Calculated properties

Calculations on the (001) surface of Zr4CuSe4S4 (space group F-43m) (10.4 Å film) with HSE yield an electronic DOS in a window of about ±0.2 eV centered on the Fermi energy of 0.269 states/eV per atom. With AM05, we obtain for 3R-copper indium oxide an average volume per atom of 13.9 Å³/atom. Experimentally, CuInO2 (R-3m) has a volume of 13.60 Å³/atom (diffraction). With LDA, we obtain for TaNi2Al3 (space group P4/mmm, No. 123) an electronic DOS in a window of about ±0.2 eV centered on the Fermi energy of 0.384 states/eV per atom. Calculations on a freestanding sheet of TiS2I2 (space group P-1, No. 2) (1 ML) with HLE17 yield an E_vac − E_CBM of 6.40 eV. With GGA-PBEsol, we obtain for Sc4RhNi2 (space group R-3m, No. 166) a minimum optical phonon frequency ω_min at the Γ point (imaginary modes negative) of 122.2 cm-1. Calculations on V_C× in MgY2ScC (space group P4/mmm, No. 123) (30-site supercell, all Δμ = 0 relative to the elemental phases) with SevenNet-l3i5 (machine-learned potential) yield a formation energy E_f of 1.74 eV. With HSE06+D3(BJ), we obtain for V_S× (site 6 of 10) in NbW4S10 (space group Cm, No. 8) (30-atom supercell) an electronic DOS in a window of about ±0.4 eV centered on the Fermi energy of 0.170 states/eV per atom. Calculations on Hf2Zr2S7Se (space group Cm, No. 8) with PET-OMAD-S+D3(BJ) (machine-learned potential) yield a modulus of rigidity (Hill average) of 32.60 GPa, a Hill-averaged Young's modulus of 79.95 GPa and a VRH Poisson's ratio of 0.226. Calculations on V_Pd× in Sc3Pd2Ge4 (space group C2/m, No. 12) (27-site supercell, all Δμ = 0 relative to the elemental phases) with r²SCAN yield a formation energy E_f of 1.47 eV. With GGA-PBEsol, we obtain for Ga8S8Te3Se (space group Pmm2, No. 25) an electron effective mass m* of 0.42 m0. With MACE-MPA-0+D3(BJ) (machine-learned potential), we obtain for As_O in zinc(II) oxide (space group F-43m, No. 216) (1 out of 16) an energy of substitution of 4.62 eV. Calculations on As_i× in Sc4As3S (space group Cmmm, No. 65) (32-atom supercell) with r²SCAN yield an electronic DOS in a window of about ±0.4 eV centered on the Fermi energy of 0.241 states/eV per atom. With GGA-PBEsol, we obtain for the (100) surface plane of Pd3Te2 (space group Cmcm, No. 63) (slab thickness = 3.9 Å) an electronic DOS in a window of about ±0.2 eV centered on the Fermi energy of 0.619 states/eV per atom. Calculations on a (001) film of ScPdGa (about 8 Å thick, with Al for the outermost Ga) with optPBE-vdW yield an electronic DOS in a window of about ±0.2 eV centered on the Fermi energy of 0.788 states/eV per atom. With HSE, we obtain for Hf substituting for Y in YScO3 (space group Pnma) (1 in 8) a theoretical widest DOS gap near the Fermi level EF of 4.932 eV, a theoretical energy separation between the highest filled and lowest empty states of 1.061 eV, a net magnetic moment of the simulation cell (spin only) of 1 Bohr magnetons and a maximum local spin moment of 0.231 Bohr magnetons. Measurements on YScO3 (phase not stated) find a band gap of 5.8 eV (film, co-sputtered on Ge). With r²SCAN, we obtain for a neutral Ga vacancy in Ni9Ga2As (space group P4/mmm) (48-atom cell) an avg. 1NN radial relaxation around the defect (+ outward, − inward) of -0.046 Å and a displacement d_max of the most displaced host atom of 0.061 Å. Calculations on Sr4Zn (space group I4/mmm) with HSE yield a bulk modulus of 15 GPa. Calculations on the (11-20) surface plane of CaRuGa2 (space group R-3m, No. 166) (slab thickness = 4.2 Å) with GGA-PBEsol yield a surface energy per unit area of 1.11 J/m^2. Calculations on Rb2Ag2CdHgSe4 (space group C222) with PET-MAD-S 1.6 (machine-learned potential) yield a ΔEf of -0.71 eV per atom. Calculations on the (010) surface plane of La2C2O (space group C2/c, No. 15) (slab thickness = 4.3 Å) with r²SCAN yield an electronic DOS in a window of about ±0.2 eV centered on the Fermi energy of 0.427 states/eV per atom. With optPBE-vdW, we obtain for LaCrF6 (space group Fm-3m) an average volume per atom of 19.4 Å³/atom. Calculations on RuIr4Co3 (space group P4/mmm, No. 123) with GGA-PBEsol yield a magnetic moment per atom of 0.41 μB/atom. Calculations on LaMnRhGe2 (space group I-4m2, No. 119) with PBEsol+DMFT yield a largest paramagnetic-state d-shell local moment at long times of 2.882 Bohr magnetons and a largest instantaneous d-shell magnetic moment of 3.200 Bohr magnetons. Calculations on I_Se in germanium diselenide (space group I-42d, No. 122) (1 out of 32) with GGA-PBEsol yield a theoretical widest DOS gap near the Fermi level EF of 1.028 eV and a theoretical energy separation between the highest filled and lowest empty states of 0.000 eV. In experiments on undoped GeSe2 (amorphous, glass), the optical gap is 2.24 eV (approximate). Calculations on the (100) surface of FeIrPt6 (space group I4/mmm) (5.8 Å film) with PBEsol+DMFT yield a largest paramagnetic-state d-shell local moment at long times of 2.929 Bohr magnetons and a largest instantaneous d-shell magnetic moment of 3.063 Bohr magnetons. With GGA-PBEsol, we obtain for Lu substituting for V in B2 VRu (space group Pm-3m) (25% Lu) an a of 3.050 Å, an average of the 8 shortest interatomic distances from the doping site of 2.641 Å and a relative change in volume per atom of 8.193 %. With r²SCAN, we obtain for Sb_Ge in Fe13Ge3 (space group Pm-3m, No. 221) (1 out of 6) an electronic DOS in a window of about ±0.4 eV centered on the Fermi energy of 0.645 states/eV per atom, a spin polarization near the Fermi level of -43.97 %, a net magnetic moment of the simulation cell (spin only) of 66.72 Bohr magnetons and a maximum local spin moment of 2.894 Bohr magnetons. With GGA-PBEsol, we obtain for CoPdNi (space group C2/m, No. 12) a magnetic moment per atom of 0.94 μB/atom. Calculations on Ta_Nb (next to 4 Nb and 12 V) in Nb3V8Mo (space group P3m1, No. 156) (1 out of 9) with r²SCAN+D3(BJ)-ATM yield an energy of substitution of -0.27 eV. With AM05, we obtain for Pd_Ir in NbIr (space group P4/mmm, No. 123) (1 out of 16) an electronic DOS in a window of about ±0.4 eV centered on the Fermi energy of 0.793 states/eV per atom. Calculations on Fr4CuBr3 (space group Cmmm, No. 65) with HSE yield a theoretical band gap Eg of 2.50 eV. Calculations on Ni_S in gallium(II) sulfide (space group R-3m, No. 166) (1 out of 14) with vdW-DF2 yield an energy of substitution of 2.54 eV.